Simulation summary

Mg2Cd3S5 (R3m) (+0.75% biaxial strain in the (0001) plane) was studied in PET-OMAD-S (machine-learned potential), where its volume per atom equals 24.1 Å^3/atom.

Within PET-OMAD-S (machine-learned potential), Ti6PtAl2 (P-62m) is found to have a lowest optical phonon frequency at Γ (imaginary shown as negative) of 114.9 cm^-1.

Within DFT-LDA, Sc2GaAlN4 (#99) is found to have a volume per atom of 9.9 Å^3/atom.

Within DFT (r2SCAN), Mg2HfTiO6 (R3) (+1.5% uniaxial strain along [0001], other dimensions held) is found to have a static k value of 21.2.

Within vdW-DF, Pd5Pb7 (#107) (same cell size and shape as Pd5Sn7) is found to have a DOS within ~0.4 eV of E_F of 0.419 states/eV per atom.

Within hybrid DFT (HSE06), Ge3In2S6 (#160) is found to have a DOS within ~0.4 eV of E_F of 0.120 states/eV per atom.

Within LAK, Zr2Ti2GeSi (#99) is found to have a volume per atom of 18.4 Å^3/atom.

CaZnSi (#129) was studied in DFT (PBEsol), where its K_0 equals 61 GPa.

Within DFT (PBEsol), TaWNb8 (P-1) is found to have a K_0 of 195 GPa.

Zn2AsBr (#122) was studied in DFT (PBEsol), where its electron band mass equals 0.10 m0.

NbTa3 (#71) (under 8 GPa) was studied in hybrid DFT (HSE06), where its volume per atom equals 17.4 Å^3/atom.

Cd5Zn3Se4Te4 (R3m) was studied in DFT (r2SCAN), where its formation enthalpy equals -0.63 eV per atom.

Within rVV10, Al2Sn4O11 (#2) is found to have a lowest optical phonon frequency at Γ (imaginary shown as negative) of 69.42 cm^-1.

ScRu3B2 (P6/mmm) was studied in hybrid DFT (HSE06), where its DOS within ~0.2 eV of E_F equals 0.480 states/eV per atom, its G_Hill equals 103.6 GPa, its modulus of elasticity (Hill average) equals 274.1 GPa, its elastic stiffness coefficient c11 equals 372.2 GPa, its elastic stiffness coefficient c12 equals 239.4 GPa and its elastic stiffness coefficient c13 equals 154.5 GPa.

InNbO4 (indium niobate) (#30) ((001) in-plane biaxial strain of -1.2%) was studied in DFT (r2SCAN), where its volume per atom equals 12.0 Å^3/atom. Measurements on unstrained InNbO4 (P2/c) find a volume of 11.96 Å³/atom (diffraction).

SrCaPBr (#160) was studied in PET-MAD-S 1.6+D3(BJ) (machine-learned potential), where its elastic stiffness coefficient c44 equals 22.05 GPa, its VRH Poisson's ratio equals 0.250, its longitudinal sound velocity v_l (polycrystalline) equals 4.319 km s⁻¹, its polycrystalline shear wave velocity equals 2.493 km s⁻¹ and its Debye temperature from elastic wave velocities equals 268.5 K.

Within hybrid DFT (HSE06), Ga2AlAs3 (P3m1) (+3.6% biaxial strain in the (0001) plane) is found to have a volume per atom of 24.3 Å^3/atom.

TiTaVRh (#216) was studied in DFT-LDA, where its DOS within ~0.2 eV of E_F equals 0.921 states/eV per atom and its mean Fermi speed equals 2.896 10⁵ m/s.

TaMnIr2 (P4/mmm) was studied in optB88-vdW, where its magnetic moment equals 0.43 μB per atom.

RbAlTe2 (#15) was studied in vdW-DF3-opt1, where its computed energy gap equals 1.87 eV.

Within HISS, VTl2F4 (#139) ((001) in-plane biaxial strain of +0.8%) is found to have a volume per atom of 17.6 Å^3/atom.

Within WC, InCu2PSe4 (#121) is found to have a volume per atom of 23.5 Å^3/atom.

Nb2AlC (#160) was studied in DFT (PBEsol), where its lowest optical phonon frequency at Γ (imaginary shown as negative) equals 178.3 cm^-1.

Within hybrid DFT (HSE06), InGaAlN3 (#8) is found to have a computed E_g^dir of 2.468 eV.